First-principles data

Formula  Symmetry  Case  measured  Functional  Remark  Result
HfTiAsP  P6_3mc, No. 186  Se on the P site, 1 in 8  -  HSE06  -  energy of substitution 0.77 eV
PbCuF4  C2/m, No. 12  (010) surface, 11.5 Å film  -  LDA+U  -  net magnetization 0.17 μB per atom
monoclinic LaTaO4  -  Sn on the Ta site, 1 in 4  -  r2SCAN  -  length of lattice vector a 7.693 Å; b-axis lattice constant 5.581 Å; unit-cell edge length c 7.841 Å; average bond length at the dopant site (6 nearest neighbors) 2.060 Å; change in average atomic volume 0.818 %
InGa2AlP2As2  Fmm2  -  -  r2SCAN  -  Hill-averaged shear modulus GH 44.85 GPa; Hill-averaged Young's modulus 112.4 GPa; mixing enthalpy with respect to Fmm2 Ga3AlP2As2 and Fmm2 In3AlP2As2 10.48 meV per atom; Poisson's ratio from the Hill-averaged bulk and shear moduli 0.253; empirically predicted hardness HV 6.772 GPa; longitudinal sound speed in the polycrystalline material 5.498 km/s
Ba3In2O5Cl2  I4/mmm, No. 139  -  a = 4.236, c = 24.929 Å  r2SCAN  -  length of lattice vector a 4.255 Å; unit-cell edge length c 25.12 Å
Ba3NiRu2Ir3As6  F222  -  -  PBEsol  -  average volume per atom 20.6 Å³/atom
In2Ga2AlSb5  I-4m2  -  -  HSE06  -  E_f -0.23 eV/atom
ThTlAuS3  Cmcm, No. 63  -  -  r2SCAN  -  energy at which optical absorption first reaches 10 per micrometre 2.620 eV; optical reflectivity at a wavelength of 589 nm 28.72 %; 589 nm refractive index 3.309; k (589 nm) 0.022; 193 nm refractive index 1.853; k (193 nm) 1.522
Hf5C4N  Immm, No. 71  (010) surface, 6.9 Å film  -  HSE06  doubtful: it includes the strain energy of another functional's geometry  γ_surf 1.85 J/m2
Zr6CN2  P-31m  neutral Zr vacancy, 27-atom cell, from the pure elements  -  HSE06  doubtful: it includes the strain energy of another functional's geometry  defect formation energy 3.94 eV
full-Heusler TiFe2Si  -  (110) surface, 4.0 Å film  -  PET-OMat-S (machine-learned potential)  -  γ_surf 2.37 J/m2
SrPd2As2P2  Immm, No. 71  -  -  HSE06  -  E_f -0.62 eV/atom
B1 YN  -  Ru on the Y site, 25% Ru  -  r2SCAN  -  length of lattice vector a 4.816 Å; average bond length at the dopant site (6 nearest neighbors) 2.439 Å; change in average atomic volume -4.787 %
Au3Ag9Sn4  P3m1, No. 156  Pd on the Ag site (site 4 of 9), 11.1% Pd  -  HSE03+SOC  -  DOS within ~0.4 eV of EF 0.281 states/eV per atom
BiSb3SeTe5  Cm, No. 8  2D form, 1 layer  -  LDA  doubtful  electron affinity χ 4.34 eV
Na2Li2IrO4  C2/m  -  -  PBEsol  -  K0 75 GPa
ScAu2Zn2Ga  P-3m1, No. 164  -  -  HSE06  -  DOS within ~0.2 eV of EF 0.287 states/eV per atom
Ca3ZnMnO6  R-3c, No. 167  Cu on the Zn site, 1 in 4  -  GAM  not the ground state; doubtful  theoretical largest Eg near the Fermi energy 0.932 eV
langasite-type Ca3Ga3Si2TaO14  -  S on the O site (next to 1 Ga and 1 Ta), 1 in 28  -  DD-r²SCANH  -  theoretical largest Eg near the Fermi energy 6.165 eV; theoretical E_LUMO − E_HOMO 6.165 eV
pyrite-type PdN2  -  Li on the Pd site, 1 in 16  -  HSE06  -  theoretical largest Eg near the Fermi energy 0.298 eV; theoretical E_LUMO − E_HOMO 0.000 eV
C54 TiSi2  -  (110) surface, 6.2 Å film  -  r2SCAN  -  γ_surf 2.04 J/m2
RbBrF2  R-3m, No. 166  (11-20) surface, 6.8 Å film  -  HSE12s  -  electron affinity χ 2.12 eV
CsIF6  R-3, No. 148  (11-20) surface, 4.1 Å film  -  PBEsol  -  theoretical energy band gap 3.97 eV
β-MgMoO4  C2/m  Zr substituting for Mo (site 1 of 2), 1 in 4  MgMoO4 (C2/m): optical gap 4.97 eV (the energy at which the edge's Urbach tails converge, from 100 to 500 K, by optical absorption, on a single crystal)  TASK  -  theoretical largest Eg near the Fermi energy 2.692 eV; theoretical E_LUMO − E_HOMO 0.826 eV